DFT results

Calculations on monoclinic benzene (C6H6) (P2_1/c) (biaxial ε∥ = -3%, (001) plane) with optB88-vdW (remark: doubtful) yield a directional harmonic mean hole mass ⟨1/mh*⟩⁻¹ of 2.398 m₀.
With LDA, we obtain for fcc Ar (Fm-3m) (remark: doubtful) a directional harmonic mean hole mass ⟨1/mh*⟩⁻¹ of 1.830 m₀.
Calculations on Mg3Al2P4 (C2/c) with AM05 yield a directional harmonic mean hole mass ⟨1/mh*⟩⁻¹ of 0.424 m₀.
Calculations on SrPdCl6 (R-3m) with r²SCAN yield a directional harmonic mean hole mass ⟨1/mh*⟩⁻¹ of 2.050 m₀.
Calculations on MgTiO3 (P4mm) (same cell size and shape as MgHfO3) with PBEsol (remark: doubtful) yield a directional harmonic mean hole mass ⟨1/mh*⟩⁻¹ of 1.735 m₀.
With r²SCAN, we obtain for Cs4RuO4 (C2/m) (remark: doubtful) a directional harmonic mean hole mass ⟨1/mh*⟩⁻¹ of 3.919 m₀.
With PBEsol, we obtain for Au2MgSiS3Se (Cm) a directional harmonic mean hole mass ⟨1/mh*⟩⁻¹ of 0.459 m₀, a Hill-averaged shear modulus GH of 17.45 GPa, an E_VRH of 47.25 GPa, a median photon energy hν for optical transitions of 4.480 eV and a polycrystalline Poisson's ratio ν (Hill average) of 0.354.
Calculations on Ge6SnSe8 (R-3) (strained +1.2% in shear between [1-100] and [0001]) with r²SCAN+rVV10 (remark: doubtful) yield a directional harmonic mean hole mass ⟨1/mh*⟩⁻¹ of 0.920 m₀.
Calculations on GaAlN2 (Cm) (biaxial ε∥ = +1.5%, (100) plane) with GLLB-SC yield a directional harmonic mean hole mass ⟨1/mh*⟩⁻¹ of 0.571 m₀.
With PBEsol, we obtain for BeMg4Te5 (I-4) a directional harmonic mean hole mass ⟨1/mh*⟩⁻¹ of 0.377 m₀, a Hill-averaged shear modulus GH of 14.81 GPa, an E_VRH of 39.59 GPa, an elastic constant C11 of 56.28 GPa and an elastic constant C12 of 29.96 GPa.
Calculations on Na4BaAs2 (R-3m) (+3% biaxial strain in the (10-10) plane, other dimensions held) with PBEsol yield a directional harmonic mean hole mass ⟨1/mh*⟩⁻¹ of 0.182 m₀, an energy difference ΔE with respect to the unstrained lattice of 8.767 meV/atom and an average in-plane normal stress (+ tensile, − compressive) of 1.662 GPa.
Calculations on C22H24Te4 (P-1) with r²SCAN+D3(BJ) yield a directional harmonic mean hole mass ⟨1/mh*⟩⁻¹ of 3.479 m₀.
With TPSS, we obtain for SnC (P6_3mc) ([11-20] axis strained uniaxially by +1.6%) a directional harmonic mean hole mass ⟨1/mh*⟩⁻¹ of 0.169 m₀.
With AK13, we obtain for Na2Al2SeS3 (C2) (remark: doubtful) a directional harmonic mean hole mass ⟨1/mh*⟩⁻¹ of 2.461 m₀.
Calculations on C4H9Cl2F3O3PSSb (P2_1/c) with r²SCAN+D3(BJ) yield a directional harmonic mean hole mass ⟨1/mh*⟩⁻¹ of 3.265 m₀.
Calculations on Si3Ge5O16 (P1) with TPSS yield a directional harmonic mean hole mass ⟨1/mh*⟩⁻¹ of 3.979 m₀.
With optB88-vdW, we obtain for Ge2H4O2SSe (Pc) (at 3 GPa) a directional harmonic mean hole mass ⟨1/mh*⟩⁻¹ of 1.067 m₀.
With r²SCAN, we obtain for Al7AsSb6 (I-4m2) a directional harmonic mean hole mass ⟨1/mh*⟩⁻¹ of 0.220 m₀.
With OFR2, we obtain for WZ InP (strained +0.75% in shear between [0001] and [1-100]) a directional harmonic mean hole mass ⟨1/mh*⟩⁻¹ of 0.177 m₀, an energy difference ΔE with respect to the unstrained lattice of 0.126 meV/atom and a shear stress τ of 0.198 GPa. Measurements on InP (P63mc) find a hole mass of 0.25 m_e (nanostructure, in the basal plane, magneto-photoluminescence up to 29 T).
With r²SCAN, we obtain for InAl5As3P3 (P3m1) ([11-20] axis strained uniaxially by -0.75%) a directional harmonic mean hole mass ⟨1/mh*⟩⁻¹ of 0.329 m₀, an energy difference ΔE with respect to the unstrained lattice of 0.478 meV/atom and an applied uniaxial stress (σ > 0 for tension) of -0.903 GPa.
Calculations on BaPbGa4O8 (Pm) with PBEsol (remark: doubtful) yield a directional harmonic mean hole mass ⟨1/mh*⟩⁻¹ of 6.706 m₀.
With HSE06+D3(BJ), we obtain for C6H13ClN2 (Cmc2_1) (at 2 GPa) (remark: doubtful) a directional harmonic mean hole mass ⟨1/mh*⟩⁻¹ of 5.550 m₀.
Calculations on C16H12N8O2 (P-1) with r²SCAN+D3(BJ)-ATM yield a directional harmonic mean hole mass ⟨1/mh*⟩⁻¹ of 3.183 m₀.
With GLLB-SC, we obtain for PbMoO4 (I4_1/a) (at 16 GPa) a directional harmonic mean hole mass ⟨1/mh*⟩⁻¹ of 1.101 m₀.